Simulation summary

When Sn4As3 (R-3m, no. 166) is calculated with B3LYP (remark: the same as without the splitting, since it is a metal in B3LYP), the highest phonon at Γ with LO-TO splitting is 175 cm⁻¹.
We ran PBE0 on MgFe2O4 (Imma) and found that its bulk modulus is 187 GPa. When MgFe2O4 (spinel, Fd-3m) is measured, the bulk modulus is 170.5 GPa (300 K, powder XRD equation of state).
When CsYTe3O8 (R-3, no. 148) is calculated with revPBE+D3, the lattice constant a is 7.360 Å and the lattice constant c is 28.986 Å. In the lab, CsYTe3O8 (R-3) shows a = 7.377, c = 28.933 Å (298 K, diffraction).
When Ga2SnGeS6 (Fdd2) (on the r2SCAN+rVV10 structure) is calculated with G0W0@HSE06, the theoretical least direct gap is 2.78 eV.
When monoclinic SrCrO4 is calculated with HSEsol, the formation energy is -2.3 eV/atom. Measurements on SrCrO4 (P21/c) find a formation enthalpy of -1435 kJ/mol, or -2.479 eV/atom (monoclinic).
We ran BLYP on CaB6 (Pm-3m) and found that its elastic constant C33 is 418 GPa, its elastic constant C44 is 42.1 GPa and its elastic constant C66 is 42.1 GPa.
We ran revPBE on KB3O5 (P21/c, no. 14) and found that its theoretical least direct gap is 5.31 eV.
When HfAu (P4/nmm, no. 129) is calculated with r2SCANh, the volume is 19 Å³/atom.
When MgCu2-type ZrV2 is calculated with vdW-DF3-opt2, the spin moment of V is 0.00 μB.
We ran BLYP on InI (Cmcm, no. 63) (remark: it relaxed far from the starting structure) and found that its formation energy is -0.6 eV/atom. As measured, it has a formation enthalpy of -116.3 kJ/mol (298 K).
When L12 ScAl3 is calculated with LDA, the bulk modulus is 97 GPa. Experimentally, ScAl3 (Pm-3m) has a bulk modulus of 91.5 GPa (L12 ordered cubic, 298 K).
We ran r2SCANh on Pd2ZrGa (Fm-3m, no. 225) and found that its lattice constant a is 6.399 Å. When Pd2ZrGa (Fm-3m) is measured, a = 6.375 Å (polycrystal, powder XRD).